monoclinic MgO2Zn (#8), uniaxial strain ε = +4.5% along [010] by r²SCAN+rVV10 -> calculated band gap 2.18 eV [experiment: Mg0.5Zn0.5O (alloy): band gap 4.5 eV (film)]
In5AlN6 (P3m1) by DFT (PBEsol) -> calculated band gap 0.00 eV
cubic F6KRbZn2 (#225) by HSE06@PBE -> calculated band gap 6.10 eV
perovskite GaO3Y by DFT-LDA -> calculated band gap 3.89 eV
tetragonal Cu2GaInSe4 (#82) by HSEsol -> calculated band gap 1.00 eV
rhombohedral Li2NbO6Ta (#146), uniaxial strain ε = +4.5% along [1-100] by r²SCAN+rVV10 -> calculated band gap 3.75 eV
tetragonal AlCoCuW (#99), uniaxial strain ∥ [100]: +2%, transverse dimensions constant by r2SCAN meta-GGA -> calculated band gap 0.00 eV
Al3B3N5P (P3m1) by DFT-LDA -> calculated band gap 0.00 eV
rhombohedral Sb2SeTe2 (#160), +1.6% biaxial strain in (0001), no Poisson relaxation by PBE+D4 -> calculated band gap 0.17 eV [experiment: unstrained Sb2SeTe2 (alloy, R-3m): band gap 0.38 eV (4.2 K, infrared transmission)]
hexagonal NW (#186) by SCAN -> calculated band gap 0.00 eV
monoclinic Al3N4Y (#8) by DFT-LDA -> calculated band gap 2.48 eV
cubic O12SnTi4Zn3 (#204) by PBEsol+U -> calculated band gap 1.65 eV
trigonal GaN3Sc2 (#156) by PBEsol0 -> calculated band gap 3.87 eV
B4NPAs2 (Pmm2) by HSE06 hybrid DFT -> calculated band gap 0.00 eV
BaMg2P2 (P-3m1), +2.25% biaxial strain in the (0001) plane, other dimensions held by r2SCAN meta-GGA -> calculated band gap 1.51 eV
SnSi4C5 (P3m1) by DFT (PBE) -> calculated band gap 0.88 eV
tetragonal HfO4Zr (#115) by HSE06@PBE -> calculated band gap 6.29 eV
monoclinic HfO6Si2 (#5), (001) in-plane biaxial strain of +1.6% by HSE06@PBE -> calculated band gap 6.67 eV
SiGe (Pm), +1.6% uniaxial strain along [010] by HSE06@PBE -> calculated band gap 0.68 eV [experiment: Si0.5Ge0.5 (alloy, amorphous): optical gap 1.43 eV (film, hydrogenated a-Si,Ge:H, about 50 at.% Ge, magnetron sputtered, Tauc plot)]
ScRuP (P-62m), +2% biaxial strain in the (0001) plane by PW91 -> calculated band gap 0.00 eV
rocksalt HfN (#225), (111) in-plane biaxial strain of +3.6% by DFT (PBE) -> calculated band gap 0.00 eV [experiment: unstrained HfN (Fm-3m): band gap 0 eV (a metal, no gap)]
orthorhombic N2SnZn (#29) by HSE06 hybrid DFT -> calculated band gap 0.77 eV
monoclinic MoS2Se6W3 (#6), uniaxial strain ε = +3% along [010] by HSE06@PBE -> calculated band gap 1.21 eV
hexagonal GaP, (0001) in-plane biaxial strain of -0.75% by HSE06@PBE -> calculated band gap 2.12 eV [experiment: GaP (wurtzite, P63mc): band gap 2.13 eV (nanostructure, 4 K)]
trigonal BInNP (#156) by PBE0 -> calculated band gap 1.39 eV
AlNbO4 (Cmmm), +1% uniaxial strain along [001] by GW (G₀W₀@PBE) -> calculated band gap 3.08 eV
Ge2BiSbTeSe4 (Cm), -1.2% biaxial strain in the (100) plane by HSE06@PBE -> calculated band gap 0.31 eV
hexagonal HgLiNa (#187) by DFT (PBE) -> calculated band gap 0.00 eV
Zn5HgS6 (P3m1) by HSE06 hybrid DFT -> calculated band gap 2.17 eV
vacancy-ordered double perovskite Cl6Cs2Te, uniaxial strain ε = -0.8% along [110] by HSE06 hybrid DFT -> calculated band gap 3.57 eV [experiment: unstrained Cl6Cs2Te (Fm-3m): optical gap 2.51 eV (powder, optical absorption edge)]
cubic O3PbZr (#221), fixed PbTiO3 cell by DFT (PBEsol) -> calculated band gap 2.36 eV
AuCu7O4 (C2/m) by PBE+D4 -> calculated band gap 0.28 eV